Simulation summary

When SnBr2I2 (space group C2/c) is calculated with r2SCAN+D3(BJ), the hole effective mass (harmonic mean over directions) is 2.073 m_e. When AgCuGeS2Te (space group Cm) (+3% biaxial strain in the (010) plane, other dimensions held) is calculated with PBEsol, the theoretical VBM–CBM gap is 0.00 eV. When Ga2In2BN5 (space group Imm2) is calculated with HSE06, the ρ_calc is 6.472 g/cm^3, the average nearest-neighbour interatomic distance is 1.913 Å, the a-axis lattice constant is 3.138 Å, the b is 3.138 Å, the c-axis lattice parameter is 23.44 Å and the mean In-site bond distance (CN = 4) is 2.110 Å. We ran PBEsol on cadmium germanium arsenide (space group P-4m2) and found that its atomic volume is 25.2 Å³/atom. When boron nitride (space group F-43m) (+3.6% uniaxial strain along [001]) is calculated with non-SCC DFTB (tight binding), the atomic volume is 6.5 Å³/atom. As measured, unstrained BN (F-43m) has a volume of 5.91 Å³/atom (diffraction). When AuIn3P2Te2 (space group P-4m2) is calculated with r2SCAN, the E_f is -0.31 eV per atom. We ran rVV10 on Sc2SSe2 (space group R-3m) (remark: without LO-TO splitting) and found that its top zone-centre optical mode is 296 1/cm. We ran BEEF-vdW on CaMg7O8 (space group P3m1) and found that its theoretical VBM–CBM gap is 3.49 eV.